Simulation summary

Calculations on KPS in P21/m, No. 11 with PBEsol yield a calculated energy gap of 0.23 eV.
Calculations on Mg2PbSe2S in C2/m with r2SCAN-L yield a calculated energy gap of 1.27 eV.
With HSE06, we obtain for δ-Pd2Al3 in P-3m1, No. 164 (at 3 GPa) a calculated energy gap of 0.00 eV.
Calculations on c-BAs (+1.6% uniaxial strain along [110], other dimensions held) with DD-RSH-CAM yield a calculated energy gap of 1.72 eV. When unstrained BAs (cubic (zinc blende), F-43m) is measured, the band gap is 1.82 eV (single crystal, 300 K, UV-visible absorption).
Calculations on Ru4Al3In9 in P1, No. 1 (+1.2% biaxial strain in the (001) plane) with HSE06 yield a calculated energy gap of 0.28 eV.
With optB88-vdW, we obtain for BaGaSi in P-6m2 a calculated energy gap of 0.00 eV.
Calculations on wurtzite CdSe with RS-DDH yield a calculated energy gap of 1.66 eV. When CdSe (P63mc) is measured, the band gap is 1.7 eV (bulk).
Calculations on Re2Al in I4/mmm, No. 139 with HSE06 yield a calculated energy gap of 0.00 eV.
With LDA, we obtain for CdAl2SeTe3 in P1, No. 1 (+1.5% uniaxial strain along [010]) a calculated energy gap of 1.48 eV.
Calculations on PdNi2AgIn2 in Cmmm, No. 65 with PBEsol+SOC yield a calculated energy gap of 0.00 eV.
Calculations on SrSnSe2 in P4/mmm, No. 123 with HSE06 yield a calculated energy gap of 0.39 eV.
With r2SCAN, we obtain for Ti7MnGe4 in C2/m, No. 12 (+1.6% biaxial strain in the (001) plane, other dimensions held) a calculated energy gap of 0.00 eV.
With HSE06, we obtain for stannite-type Cu2CdSnTe4 (-0.8% uniaxial strain along [001]) a calculated energy gap of 0.75 eV.
With r2SCAN+D4, we obtain for MgHg4STe4 in I-4m2, No. 119 (-1.5% biaxial strain in the (001) plane) (remark: doubtful: the gap is so narrow that the bands may be crossed or inverted) a calculated energy gap of 0.10 eV.
With RS-DDH, we obtain for Li3Sb in Fm-3m (+1.2% shear strain between [110] and [001]) a calculated energy gap of 1.21 eV. In experiments on unstrained Li3Sb (β, Fm-3m), the band gap is 1.25 eV.
Calculations on CaSr3Zn2 in P4mm, No. 99 (on the lattice of BaSr3Zn2) with SCAN yield a calculated energy gap of 0.00 eV.
With r2SCAN+SOC, we obtain for ScInAlN3 in P-3m1 a calculated energy gap of 1.39 eV.
With PBEsol, we obtain for Hf3Ni2Ga in P4/mmm, No. 123 a calculated energy gap of 0.00 eV.
Calculations on TiSnPtS6 in R3, No. 146 (at 4 GPa) with HSE06+D3(BJ) yield a calculated energy gap of 0.74 eV.
Calculations on Ni3AuSn2 in P-3m1 with MS0 yield a calculated energy gap of 0.00 eV.
Calculations on RbY2AgS4 in P-6m2, No. 187 with HSE06 yield a calculated energy gap of 3.17 eV.
Calculations on BaGeF6 in R-3m with PBEsol+D3(BJ) yield a calculated energy gap of 5.94 eV.
With HSE06, we obtain for ScZr2N3 in Immm, No. 71 a calculated energy gap of 0.00 eV.
Calculations on Ta2GaGe in R3m, No. 160 with WC yield a calculated energy gap of 0.00 eV.
Calculations on scheelite SrWO4 in I41/a, No. 88 (+1.6% uniaxial strain along [110]) with HSE06 yield a calculated energy gap of 6.03 eV.
With AK13, we obtain for Lu7InO12 in Pm, No. 6 a calculated energy gap of 3.19 eV.
With DD-RSH-CAM, we obtain for MgZn4SeTe4 in R3m a calculated energy gap of 2.11 eV.
Calculations on Ta2Al in Fmmm, No. 69 (on the lattice of Mo2Al) with PBEsol yield a calculated energy gap of 0.00 eV. As measured, unstrained Ta2Al (P42/mnm) has a band gap of 0 eV (metallic, no gap).
With r2SCAN0, we obtain for ZrTe2S6 in C2/m, No. 12 (-1% biaxial strain in the (001) plane) a calculated energy gap of 2.13 eV.
With LDA, we obtain for TaHfMo4 in P-3m1, No. 164 (on the lattice of TaNbMo4) a calculated energy gap of 0.00 eV.
With r2SCAN, we obtain for MgTiCuZn in F-43m, No. 216 a calculated energy gap of 0.00 eV.
Calculations on Ni3Au2Bi in P-6m2, No. 187 with HISS yield a calculated energy gap of 0.00 eV.